DFT results

- Zr4C3Si [No. 194]: DFT (r2SCAN) volume 14.7 A^3/atom
- tetragonal lead(II) titanate, under biaxial strain of +0.8% in the (001) plane: MACE-MPA-0+D3(BJ) (machine-learned potential) volume 12.9 A^3/atom [lab value: unstrained PbTiO3 (P4mm): volume = 12.66 Å³/atom (90 K, diffraction)]
- ZnS (zinc monosulfide) [No. 194]: DFT-PBE volume 16.8 A^3/atom [lab value: ZnS (P63mc): volume = 19.81 Å³/atom (diffraction)]
- silver cobalt fluoride (Ag2Co3F8) [No. 166]: rev-vdW-DF2 volume 14.2 A^3/atom
- Nb3Mo3AgAl [Pmm2]: PET-OMat-S (machine-learned potential) volume 16.8 A^3/atom
- GaAs (gallium monoarsenide) [No. 194]: DFT (LDA) volume 18.5 A^3/atom [lab value: GaAs (F-43m): volume = 22.59 Å³/atom (diffraction)]
- α-zirconium [No. 194]: CHGNet 0.3.0 (machine-learned potential) volume 23.5 A^3/atom [lab value: volume = 23.28 Å³/atom (diffraction)]
- TaSi2 (tantalum disilicide) [No. 70]: DFT-PBE volume 14.8 A^3/atom [lab value: TaSi2 (P6422): volume = 14.47 Å³/atom (diffraction)]
- GeS (germanium(II) sulfide) [No. 160], under biaxial strain of -1.5% in the (0001) plane: DFT (r2SCAN) (remark: doubtful: it relaxed to a cell whose proportions differ from the given one's by over 8%) volume 22.0 A^3/atom [lab value: unstrained GeS (Pnma): volume = 20.48 Å³/atom (diffraction)]
- Mo4SeTe7 [P3m1]: rVV10 volume 25.9 A^3/atom
- NaYbS2 [R-3m], +2% uniaxial strain along [0001]: LAK volume 22.3 A^3/atom [lab value: unstrained NaYbS2 (R-3m): volume = 21.68 Å³/atom (293 K, diffraction)]
- lithium hafnium oxide (Li8HfO6) [No. 148]: DFT-PBEsol volume 8.9 A^3/atom
- Au-Pd-In compound AuPd9In2 [No. 65], external pressure of 6 GPa: SevenNet-0 (machine-learned potential) volume 15.8 A^3/atom
- Mg5Se4Te [No. 119]: DFT (r2SCAN) volume 27.6 A^3/atom
- PbSe (lead monoselenide) [No. 63], +2.4% [100] uniaxial strain: GFN1-xTB (tight binding) (remark: doubtful: it relaxed to a cell whose proportions differ from the given one's by over 8%) volume 26.1 A^3/atom [lab value: unstrained PbSe (Fm-3m): volume = 28.71 Å³/atom (diffraction)]
- Sn3Ge3Si4 [No. 44]: GFN1-xTB (tight binding) volume 25.5 A^3/atom
- tantalum platinum sulfide (TaPtS4) [No. 10]: PBE+D3(BJ) volume 19.1 A^3/atom
- potassium copper arsenide (KCu4As2) [No. 166], under biaxial strain of +1.5% in the (0001) plane: DFT-PBE volume 18.9 A^3/atom
- silver niobium sulfide (Ag3NbS4) [No. 215]: DFT-PBEsol volume 26.1 A^3/atom
- Ga2TeSe [No. 160], under biaxial strain of -1.5% in the (0001) plane: r2SCAN+D3(BJ) volume 26.9 A^3/atom
- europium cobalt silicide (EuCo3Si2) [No. 74]: PBE+U volume 14.2 A^3/atom
- SnSi3O8 [No. 160]: DFT-PBE volume 19.8 A^3/atom
- BaCaMg4P4 [P2/m], +1% biaxial strain in the (100) plane: MACE-MPA-0 (machine-learned potential) volume 23.6 A^3/atom
- hafnium niobium nitride (Hf7NbN8) [No. 12]: DFT-PBEsol volume 11.3 A^3/atom